First-principles data

## intermetallic InAl5 [P2/m, monoclinic]
MACE-MPA-0 (machine-learned potential) results
E_f: 0.10 eV/atom

## Fe3Mn6GeSi2 [P-3m1, trigonal], ε_biax = -1.5% in the (0001) plane
PBEsol results
electronic DOS in a window of about ±0.4 eV centered on the Fermi energy: 0.966 states/eV per atom
DOS spin polarization near E_F: 9.83 %
maximum spin magnetic moment on a single atom: 2.001 Bohr magnetons
average in-plane stress (σ_xx + σ_yy)/2 (tensile > 0): -8.866 GPa

## tantalum niobium carbide (TaNbC2) [P-6m2, hexagonal]
r2SCAN results
E_f: -0.58 eV/atom

## MgZn2O3 [Cmc21], Cmc21 order with 33% unlike pairs
PBEsol results
calculated direct gap E_g,dir: 1.325 eV
experiment: MgZn2O3 (alloy, P63mc): band gap 3.99 eV (film, optical transmission)

## Ge3Si [P-4m2, tetragonal]
HSEsol results
calculated band-gap energy: 0.88 eV

## hexagonal LaBr3, ε_biax = -2.4% in the (0001) plane
PBEsol results
average volume per atom: 29.5 Å³/atom
experiment: unstrained LaBr3 (P63/m): volume 30.98 Å³/atom (diffraction)

## hafnium zirconium vanadium nitride (HfZr2V2N5) [R-3m, rhombohedral]
WC results
electronic DOS in a window of about ±0.2 eV centered on the Fermi energy: 0.505 states/eV per atom

## LiSbBr4, nanosheet
PBEsol results
average nearest-neighbor distance: 2.756 angstrom
vertical height h between the lowest and highest atoms: 3.308 angstrom
unit-cell parameter a: 3.975 angstrom
unit-cell parameter b: 6.855 angstrom
mean bond length between the Li site and its 6 nearest neighbours: 2.750 angstrom

## hafnium tungsten oxide (HfWO5) [Pmm2, orthorhombic], ε_biax = +2% in the (001) plane
TPSS results
electron effective mass: 0.79 m₀

## Hg3S2Se [P3m1]
r2SCAN results
calculated density: 7.585 g/cm³
average nearest-neighbor distance: 2.581 angstrom
unit-cell parameter a: 4.249 angstrom
length of lattice vector c: 10.43 angstrom
mean bond length between the Hg site and its 4 nearest neighbours: 2.605 angstrom

## intermetallic MgNb2 [P63/mmc, hexagonal]
MACE-MPA-0 (machine-learned potential) results
remark: without LO-TO splitting
maximum zone-center phonon frequency (no LO-TO splitting): 326 cm⁻¹

## pyrite-type PdSe2, ε_biax = +3% in the (010) plane
r2SCAN+rVV10 results
average volume per atom: 20.5 Å³/atom
experiment: unstrained PdSe2 (Pbca): volume 21.20 Å³/atom (diffraction)